Calculated properties

| Formula | Symmetry | System | Theory | Remark | Result | experimental value |
|---|---|---|---|---|---|---|
| Cd3SnTe4 | No. 123 | - | PBE | - | average volume per atom 30 A^3/atom | - |
| Ge2SbGaTe5 | No. 156 | - | rev-vdW-DF2 | - | average volume per atom 28 A^3/atom | - |
| ordered In0.375Ga0.25Al0.375N | No. 6 | - | AM05 | doubtful: it includes the strain energy of another functional's geometry | formation energy from the elements -0.5 eV per atom | - |
| NbV | No. 65 | +2.4% biaxial (010) strain at constant perpendicular cell length | PBE | - | N(E) within ~0.2 eV of EF 1.794 states/eV per atom; mean Fermi velocity ⟨vF⟩ 3.683 10⁵ m/s; elastic strain energy 19.83 meV atom⁻¹; mean in-plane normal stress in the tension-positive convention 7.909 GPa | - |
| rock-salt LiBr | Fm-3m | at 6 GPa | rSCAN | - | average volume per atom 18 A^3/atom | LiBr (Fm-3m) at ambient pressure: volume 20.81 Å³/atom (diffraction) |
| Co2HfSi2 | No. 139 | - | PBE | - | average volume per atom 13 A^3/atom | - |
| ordered Si2.5Ge0.5N4 | No. 9 | uniaxial [100] strain of -2.4% | r2SCAN | - | a-axis lattice constant 7.618 Å; b-axis length 13.65 Å; lattice parameter c 5.704 Å; ρ_calc 3.640 g/cm^3; average nearest-neighbor distance 1.729 Å; minimum first-shell distance around N 1.716 Å | - |
| PbAl2HfO6 | Imm2 | - | PBE | - | average volume per atom 11 A^3/atom | - |